Computed values

Crystal; Space group; Case; Method; Volume [Å³ per atom]; measured
Mg3 P1 Sb1; P3m1; pressurized to 6 GPa; PET-MAD-S 1.6+D3(BJ) (machine-learned potential); 20.2; -
Al3PAsSb; Cm; +3% biaxial strain in the (001) plane; SevenNet-l3i5 (machine-learned potential); 25.7; -
Lu2Si2O7; C2/m; -1.2% uniaxial strain along [100]; PET-OMat-S (machine-learned potential); 12.6; unstrained Lu2Si2O7 (C2/m): volume 12.51 Å³/atom (293 K, diffraction)
Cd1 Mg2 O4 Zn1; P3m1; P3m1 atomic arrangement with 30% mixed pairs; PBE; 13.3; -
Ru; Im-3m; -; PBE; 14.2; Ru (P63/mmc): volume 13.57 Å³/atom (diffraction)
Bi1 Na2 Nb1 O6; R3; -; MACE-MPA-0 (machine-learned potential); 14.2; -
Hg3 S2 Se1; C2; -; PBE+D3(BJ); 24.6; -
Ge6 Pb1 Si5; P3m1; +1% strain applied along the [0001] axis; SevenNet-l3i5 (machine-learned potential); 23.7; -